Compound & Space group & Functional & Theoretical E_gap [eV] & experimental value \\
\hline
BaAg2SiSe4 & I-42m & HSE06 & 1.23 & band gap = 1.83 eV (tetragonal) \\
ZrSn2O6 & P42/mnm & HSE06 & 4.26 & - \\
Cs3MgBrCl4 & I4/mcm & DD-RSH-CAM with spin-orbit coupling & 7.57 & - \\
ZrSn5S12 & P2/m & HSE06+D3 & 1.41 & - \\
Sillén-type BaBiO2Br & Cmcm & HSE06 & 4.25 & - \\
KAg2TaS4 & I-42m & HSE06 & 1.57 & - \\
MoNiP & P-62m & r2SCAN & 0.00 & band gap = 0 eV (Fe2P type, a metal, no gap) \\
delafossite CuGaO2 & R-3m & r2SCAN & 1.30 & band gap = 2.55 eV (powder, optical absorption) \\
CaNiF6 & R-3 & DD-r2SCANH & 7.02 & - \\
Ba2CaH6 & P-3m1 & r2SCAN & 2.58 & - \\
Pb5Cr2V2O16 & C2 & HSE06 & 3.30 & - \\
Zr2AsS2 & R-3m & r2SCAN+rVV10 & 0.00 & - \\
NaHgF3 & R3c & HSE06 & 3.43 & - \\
Y3Zr5C7 & Pmmm & r2SCAN & 0.00 & - \\
GaTeCl & Pnnm & HSE06 & 3.07 & - \\
Rb2ZnHfO4 & I-4 & DD-r2SCANH with spin-orbit coupling & 6.39 & - \\